crystal  symmetry  theory  E_form [eV/atom]  lab value
rhombohedral Mo3HfDy4O14  R-3  r2SCAN+U  -3.2  -
cubic Fe15V4Ti4Si9  F-43m  r2SCAN  -0.4  -
tetragonal Au3SbO4  I-42m  r2SCAN  -0.1  -
matlockite-type neodymium oxychloride  -  PBE0  -3.2  formation enthalpy = -1000 kJ/mol (powder, average of published experimental values)
tetragonal BiDyNdO4I  P4mm  HSE06  -2.6  -
hexagonal FeNi2S3  P6_3/mcm  r2SCAN  -0.5  -
AgGaI4  I-4  LDA  -0.4  -
orthorhombic MoTa2CN2  Amm2  r2SCAN  -0.9  -